Computed values

compound  symmetry  system  theory  remark  result  measured
Ni2ScSi  No. 194  Ni(Si)^{×} defect, 32-atom cell, from the pure elements  PET-OMat-S (machine-learned potential)  -  defect formation enthalpy ΔH_f 1.83 eV  -
Fe2P2O7  No. 14  -  HSE  -  cell volume per atom 11.3 A^3/atom  volume 10.37 Å³/atom (296 K, diffraction)
RhCu3  I4/mmm  -  HSE  -  density of electronic states g(E) within roughly 0.2 eV on either side of the Fermi level 0.244 states/eV per atom; Fermi-surface average of v_F 3.153 10⁵ m/s  -
15R-SiC  R3m  Mo substituting for Si (site 5 of 5), 5% Mo  r²SCANh  doubtful  calculated widest DOS gap near the Fermi level E_F 0.992 eV  undoped SiC (15R, R3m): band gap 2.9 eV (indirect)
GaAgLa4  No. 124  Ga(La)^{×} defect, 24-atom cell  r²SCAN  -  density of electronic states g(E) within roughly 0.4 eV on either side of the Fermi level 1.125 states/eV per atom  -
AgCa2TeO6  No. 1  Te(Ca)^{×} defect (site 1 of 2), 30-atom cell, from the pure elements  GGA-PBEsol  -  defect formation enthalpy ΔH_f 4.18 eV  -
Pt2HfSe3Te3  No. 8  Cl(Te) defect (site 3 of 3), 1 in 12  HSE06+D3(BJ)  -  calculated HOMO-LUMO gap 0.000 eV; calculated widest DOS gap near the Fermi level E_F 0.274 eV  -
Ba3Pd3Cu  C2/m  -  LDA  -  density of electronic states g(E) within roughly 0.4 eV on either side of the Fermi level 0.385 states/eV per atom  -